DFT results

monoclinic Al2HgSe4 (space group C2, monoclinic), Sn-on-Al substitution (site 2 of 2), doped with 10% tin and biaxially strained by +3% in the (110) plane by DFT (PBEsol) -> lattice constant a 8.037 Å, lattice constant b 11.11 Å, lattice constant c 5.794 Å, mean distance from the doped site to its 4 nearest neighbours 2.706 Å, change in volume per atom 0.850 %
MoSi2-type Hf2Cu (space group I4/mmm), (110) surface, 6.6 Å film by DFT (PBE) -> density of states within about 0.2 eV of the Fermi level 1.254 states/eV per atom
GST-124, 2D sheet by DFT (r2SCAN) -> theoretical widest gap near the Fermi level 0.520 eV, theoretical gap between filled and empty levels 0.520 eV
4H-stannic sulfide (space group P6_3mc, hexagonal), 2D sheet, layer count 3 by DFT (LDA) -> electron affinity 5.60 eV [experiment: SnS2 (P-3m1): electron affinity 4.16 eV (single crystal, 300 K, slight surface contamination, possible band bending, XPS and IPES)]
fergusonite yttrium orthoniobate (space group C2/c, monoclinic) by MACE-MPA-0+D3(BJ) (machine-learned potential) -> volume 12.6 Å³ per atom [experiment: volume 12.36 Å³/atom (diffraction)]
GaB5As6 (space group Pmm2), neutral Ga-on-As antisite (site 3 of 4), 24-atom cell, from the pure elements by DFT (r2SCAN) (remark: doubtful) -> formation energy 2.11 eV
trigonal ordered GaSe0.25S0.75 (space group P3m1, trigonal), I-on-Se substitution, 1-in-4 replacement by PBE+D3(BJ) -> lattice constant a 3.663 Å, lattice constant c 15.68 Å, mean distance from the doped site to its 3 nearest neighbours 2.821 Å, change in volume per atom 1.293 %
α-elemental iron, (001) face, t_film = 9.9 Å by DFT (r2SCAN) -> work function 3.73 eV [experiment: work function 4.67 eV ((001) face)]
trigonal Pt3TeSe5 (space group P31m, trigonal), Ga-on-Pt substitution, 1-in-9 replacement by DFT (PBE) -> density of states within about 0.4 eV of the Fermi level 0.306 states/eV per atom
CaMoO4 (space group I41/a) by DFT (LDA) -> shear modulus (Hill average) 38.20 GPa, Young's modulus (Hill average) 101.1 GPa, elastic constant C11 165.3 GPa, elastic constant C12 80.99 GPa, elastic constant C13 55.85 GPa, elastic constant C33 145.6 GPa [experiment: shear modulus 40 GPa (tetragonal, single crystal, 298 K, Hill average of single-crystal constants, adiabatic, ultrasonic pulse), Young's modulus 103 GPa, C11 144.7 GPa (tetragonal, single crystal, 298 K), C12 66.4 GPa (single crystal), C13 46.6 GPa (tetragonal, single crystal, 298 K), C33 125.86 GPa (single crystal)]
2H-zinc monosulfide, (10-10) face, t_film = 6.6 Å by DFT (PBEsol) -> surface energy 0.46 J/m²
RbInTe2 (space group I4/mcm), (101) surface, 11.3 Å film by DFT (PBEsol) -> surface energy 0.33 J/m²
tetragonal Ti2BaAs2O (space group P4/mmm, tetragonal), P-on-O substitution, 1-in-4 replacement by DFT (PBE) -> substitution energy 4.93 eV
CoNiSi4 (space group P4/mmm), (101) surface, 6.2 Å film by DFT (PBE) (remark: doubtful: it includes the strain energy of another functional's geometry) -> surface energy 1.25 J/m²
orthorhombic perovskite barium metatitanate, neutral Ba vacancy, +2.4% biaxial strain in the (001) plane, 30-atom supercell by DFT (LDA) -> mean outward shift of the defect site's first shell of neighbours 0.049 Å, largest shift of a host atom 0.073 Å
Co2Ni2Cu (space group R-3m) by EAM (force field) -> lowest optical phonon at the zone centre (negative if imaginary) 77.84 cm⁻¹